DFT results

Sn2In2Zn3Sr6Se16 (space group I2_13, #199) was studied in HSE06, where its calculated Eg^dir equals 2.59 eV.

skutterudite Co2Ge3S3 (space group R-3) was studied in r2SCAN, where its calculated Eg^dir equals 0.91 eV.

Ca3(PO4)2 (space group P21/c) was studied in HSE06, where its calculated Eg^dir equals 7.06 eV.

Within HSE06, InKSe (space group P6_3mc, #186) is found to have a calculated Eg^dir of 1.95 eV and a calculated band gap with SOC of 1.82 eV.

rhombohedral double perovskite TaBiBa2O6 was studied in HSE06, where its calculated Eg^dir equals 3.64 eV, its calculated band gap with SOC equals 2.98 eV and its crystallographic density Dx equals 8.05 g/cc. In experiments on TaBiBa2O6 (R-3), the band gap is 3.2 eV (film, 40 nm, optical absorption).

Ac4AsP3 (space group Pm-3m, #221) was studied in r²SCAN+rVV10, where its calculated Eg^dir equals 0.32 eV.

Within HSE06, PrGaO3 (praseodymium orthogallate) (space group R-3c, #167) (remark: 4f levels left out) is found to have a calculated Eg^dir of 5.70 eV.

Hf2ON2 (space group Ibca, #73) was studied in HSE06, where its calculated Eg^dir equals 3.27 eV and its calculated band gap with SOC equals 3.08 eV.